Simulation summary

[r²SCAN+rVV10] copper indium diselenide [P3m1, no. 156]: shear modulus of elasticity = 10 GPa, elastic modulus = 30 GPa [lab value: CuInSe2 (I-42d): shear modulus = 21.81 GPa (polycrystal, 295 K, from pulse-echo speeds of sound); CuInSe2 (chalcopyrite, I-42d): Young's modulus = 68.8 GPa (ultrasound)]
[r²SCAN] ordered Ta₀.₆Nb₀.₄Ir₃ [R3̄m, no. 166]: shear modulus of elasticity = 229 GPa, elastic modulus = 564 GPa
[r²SCAN+U] CuBeO₂ (copper beryllium oxide) [P4₁2₁2, no. 92]: shear modulus of elasticity = 72 GPa, elastic modulus = 188 GPa
[r²SCAN] AgAuIn₂Te₄ (silver gold indium telluride) [P4̄2m, no. 111]: shear modulus of elasticity = 9 GPa, elastic modulus = 24 GPa